Q: What does rSCAN give for AsB4PSb2 [Pmm2] (pressure: 6 GPa)?
A: The theoretical band gap is 0.29 eV.

Task: estimate the GGA-PBEsol result for W2Nb [Cmcm] (+1.2% biaxial strain in the (100) plane).
Answer: average volume per atom 16.5 Å^3/atom

Task: estimate the HSE result for TiSi3O8 [C2/m].
Answer: theoretical smallest valence-to-conduction band gap at the same k-point 3.564 eV

Q: What does SevenNet-0 (machine-learned potential) give for MgLaZnIn2 [I4mm]?
A: The stiffness matrix element C44 is 15.58 GPa, the ν (Hill average) is 0.375, the polycrystalline longitudinal elastic wave velocity v_l is 3.368 km/s, the polycrystalline transverse sound velocity is 1.507 km/s and the Debye temperature from elastic wave velocities is 173.1 K.

Q: What does SevenNet-l3i5 (machine-learned potential) give for BaCaO6Pt2 [Amm2]?
A: The Hill-averaged shear modulus G_H is 52.04 GPa, the E_VRH is 137.9 GPa, the highest Γ-point phonon frequency of the simulation cell is 613.6 cm-1, the energy of mixing ΔE_mix (reference states: CaPtO3 and BaPtO3, both in space group Cmcm) is 27.15 meV atom⁻¹, the ν (Hill average) is 0.325 and the polycrystalline longitudinal elastic wave velocity v_l is 4.883 km/s.

Task: estimate the HISS result for Br5ClK2V2 [Amm2] (same cell size and shape as Rb2V2Br5Cl).
Answer: largest on-site spin moment 2.665 μB

Experiment gives Sn (Fd-3m) a volume of 34.19 Å³/atom (diffraction).
Q: What does PBEsol+D3(BJ) give for diamond cubic tin?
A: The average volume per atom is 34.0 Å^3/atom.

Q: What does AM05 give for NO2TiY [I2_12_12_1]?
A: The average electronic part of the relative permittivity is 8.183 and the direction-averaged n(0) is 2.861.

Task: estimate the r2SCAN+D4 result for Be3Cd3S5Te [P3m1].
Answer: theoretical band gap 0.00 eV

Task: estimate the GGA-PBEsol result for L12 TiCo3 [Pm-3m] (+1.2% biaxial strain in the (110) plane).
Answer: net magnetic moment μ 0.65 μB/atom

Q: What does B3PW91 give for Ag2K2S4Th [C2/m] (+1.6% axial strain along [100] at fixed cross-section)?
A: The theoretical smallest valence-to-conduction band gap at the same k-point is 2.841 eV.

Task: estimate the LDA result for sodium metaborate (NaBO2) [Cmc2_1] ([010] axis strained uniaxially by +1.5%) (remark: doubtful: it relaxed to a cell whose proportions differ from the given one's by over 8%).
Answer: total energy per atom referenced to zero strain 0.569 meV atom⁻¹ and applied uniaxial stress (σ > 0 for tension) 1.126 GPa

Q: What does HSE give for Hg3SeTe3Zn [Pmm2]?
A: The theoretical band gap is 0.31 eV.

Q: What does WC give for BeZnTe2 [P-4m2] (+1.5% uniaxial strain along [001])?
A: The average volume per atom is 25.0 Å^3/atom.

Task: estimate the PBEsol+SOC result for AgAl3Ti2 [R-3m].
Answer: DOS within ~0.2 eV of E_F 0.929 states/eV per atom, largest on-site spin moment 0.307 μB and maximum absolute m_orb over all atomic sites 0.003 μB

Q: What does GGA-PBEsol give for Cu2PdY3 [P4/mmm]?
A: The (ρλ)_ab is 9.921 10⁻¹⁶ Ω m², the ρ_0 × λ (∥ c) is 14.12 10⁻¹⁶ Ω m², the ν (Hill average) is 0.315, the polycrystalline longitudinal elastic wave velocity v_l is 4.401 km/s, the polycrystalline transverse sound velocity is 2.287 km/s and the Debye temperature from elastic wave velocities is 279.1 K.

Q: What does PET-OMat-S (machine-learned potential) give for Be2LiNaSb2 [P-3m1]?
A: The bulk modulus B is 36 GPa.

Q: What does HSE06+D3 give for cinnabar (mercury sulfide) [P3_221] ([0001]–[1-100] shear strain: +2.25%)?
A: The ⟨d_NN⟩ is 2.365 Å, the shortest S nearest-neighbour distance is 2.360 Å and the largest S–ligand distance in the first coordination shell is 2.370 Å.

Q: What does r²SCAN give for AgCu2PS4 [Pmn2_1] ((001) in-plane biaxial strain of -0.8%)?
A: The total energy per atom referenced to zero strain is 1.013 meV atom⁻¹ and the mean in-plane stress σ_∥ (positive = tensile) is -1.104 GPa.

Q: What does HSE give for Al4CuNi3 [P4/mmm]?
A: The E_form is -0.61 eV per atom.

Q: What does PET-OMat-S (machine-learned potential) give for sodium gallate (NaGaO2) [I-42d] (remark: without LO-TO splitting)?
A: The highest-frequency Γ mode without LO–TO splitting is 686 cm-1.

Q: What does r²SCAN give for O4PTa [Amm2]?
A: The E_form is -2.38 eV per atom.

Task: estimate the r²SCAN result for Cl5CoFSn [P1] (pressure: 2 GPa) (remark: without LO-TO splitting).
Answer: highest-frequency Γ mode without LO–TO splitting 424 cm-1

Q: What does r2SCAN+D3(BJ) give for Hf2TiS3Se3 [P3m1]?
A: The theoretical band gap is 0.43 eV.

Q: What does r²SCAN give for Al5Cu [P-62m]?
A: The mass density is 3.619 g/cc, the ⟨d_NN⟩ is 2.730 Å and the mean distance d_avg of the 12 nearest atoms from the Cu site is 2.770 Å.

Task: estimate the vdW-DF-C09 result for MoNbTi [Imma].
Answer: theoretical band gap 0.00 eV

Task: estimate the GGA-PBEsol result for GeI2SeSr4 [P2/m].
Answer: bulk modulus B 25 GPa

Q: What does MS0 give for MgHgO2 [R-3m] (at 4 GPa)?
A: The average volume per atom is 12.9 Å^3/atom.

Task: estimate the LDA result for Al3AsP2 [I-4m2].
Answer: average volume per atom 20.7 Å^3/atom

Task: estimate the GGA-PBEsol result for MgO2Zn [Pmmn] (pressure: 4 GPa) (remark: without LO-TO splitting).
Answer: highest-frequency Γ mode without LO–TO splitting 541 cm-1

Task: estimate the HISS result for Al2MnV [F-43m] ([110] axis strained uniaxially by -1%).
Answer: theoretical band gap 0.17 eV

Q: What does LDA give for Al2GaIn2N5 [I-4m2]?
A: The harmonic mean of the directional hole effective masses is 0.370 mₑ.